{"formula": "hexagonal NiMnSi", "sg": "P-62m", "lab value": "NiMnSi (Pnma): net moment = 0.873 μB/atom", "xc": "DFT (PBE)", "largest atomic moment [μB]": 2.84, "magnetisation [T]": 0.95, "size of the spin polarisation at Fermi level [%]": 38, "lead of parallel spins over the best other order [meV per magnetic atom]": 57}
{"formula": "CeGdNi4", "sg": "F-43m", "xc": "r2SCAN meta-GGA", "largest atomic moment [μB]": 7.11, "magnetisation [T]": 0.98, "size of the spin polarisation at Fermi level [%]": 65, "lead of parallel spins over the best other order [meV per magnetic atom]": 6}
{"formula": "orthorhombic Co₃Mn", "sg": "Pmmn", "lab value": "Co0.75Mn0.25 (alloy, Fm-3m): ordered moment = 0.6 μB (for Co, average moment), saturation moment per atom = 0.5 μB (magnetisation)", "xc": "r2SCAN meta-GGA", "largest atomic moment [μB]": 3.38, "magnetisation [T]": 2.23, "size of the spin polarisation at Fermi level [%]": 69, "lead of parallel spins over the best other order [meV per magnetic atom]": 56.5}
{"formula": "tetragonal Sn₂MgGd₂", "sg": "P4/mbm", "xc": "r2SCAN meta-GGA", "largest atomic moment [μB]": 7.21, "magnetisation [T]": 0.00, "size of the spin polarisation at Fermi level [%]": 0.0, "lead of parallel spins over the best other order [meV per magnetic atom]": -32}
{"formula": "O3-type CrNaO₂", "xc": "r2SCAN+rVV10", "largest atomic moment [μB]": 2.41, "magnetisation [T]": 0.00, "lead of parallel spins over the best other order [meV per magnetic atom]": -35}
{"formula": "orthorhombic MnK₂O₂", "sg": "Immm", "xc": "r2SCAN meta-GGA", "largest atomic moment [μB]": 2.61, "magnetisation [T]": 0.00, "lead of parallel spins over the best other order [meV per magnetic atom]": -39.7}
{"formula": "orthorhombic Ni₃Mn₂La", "sg": "Amm2", "lab value": "Ni3Mn2La (alloy, P6/mmm): ordered moment = 2.45 μB (for Mn, 30 K, neutron powder diffraction)", "xc": "r2SCAN meta-GGA", "largest atomic moment [μB]": 3.63, "magnetisation [T]": 1.02, "size of the spin polarisation at Fermi level [%]": 52, "lead of parallel spins over the best other order [meV per magnetic atom]": 8.7}
{"formula": "tetragonal BeFe₂B₂", "sg": "P4/mbm", "xc": "DFT (PBEsol)", "largest atomic moment [μB]": 0.98, "magnetisation [T]": 0.60, "size of the spin polarisation at Fermi level [%]": 80, "lead of parallel spins over the best other order [meV per magnetic atom]": 21}
{"formula": "Cs2Ni2O3", "sg": "I4/mmm", "xc": "r2SCAN meta-GGA", "largest atomic moment [μB]": 1.22, "magnetisation [T]": 0.00, "lead of parallel spins over the best other order [meV per magnetic atom]": -170}
{"formula": "Mn3O5", "sg": "P-1", "xc": "r2SCAN meta-GGA", "largest atomic moment [μB]": 3.85, "magnetisation [T]": 0.14, "lead of parallel spins over the best other order [meV per magnetic atom]": -56}
{"formula": "distorted rutile CrF₂", "lab value": "ordered moment = 4 μB (distorted rutile, for Cr)", "xc": "DFT (PBE)", "largest atomic moment [μB]": 3.00, "magnetisation [T]": 0.00, "lead of parallel spins over the best other order [meV per magnetic atom]": -5.7}
{"formula": "orthorhombic FeRbBrCl₂", "sg": "Ibam", "xc": "r2SCAN meta-GGA", "largest atomic moment [μB]": 3.45, "magnetisation [T]": 0.00, "lead of parallel spins over the best other order [meV per magnetic atom]": -88.7}
{"formula": "KGdPd4", "sg": "F-43m", "xc": "r2SCAN meta-GGA", "largest atomic moment [μB]": 7.11, "magnetisation [T]": 0.72, "size of the spin polarisation at Fermi level [%]": 58, "lead of parallel spins over the best other order [meV per magnetic atom]": 6}
{"formula": "tetragonal Fe₂PbSrO₅", "sg": "P4/nmm", "xc": "r2SCAN meta-GGA", "largest atomic moment [μB]": 3.56, "magnetisation [T]": 0.00, "lead of parallel spins over the best other order [meV per magnetic atom]": -377.5}
{"formula": "cubic Tc₂RbCsI₆", "sg": "Fm-3m", "xc": "r2SCAN meta-GGA", "largest atomic moment [μB]": 3.69, "magnetisation [T]": 0.00, "lead of parallel spins over the best other order [meV per magnetic atom]": -279}
{"formula": "orthorhombic Rh₂Mn", "sg": "Pnma", "xc": "r2SCAN meta-GGA", "largest atomic moment [μB]": 3.68, "magnetisation [T]": 0.00, "size of the spin polarisation at Fermi level [%]": 0.0, "lead of parallel spins over the best other order [meV per magnetic atom]": -203}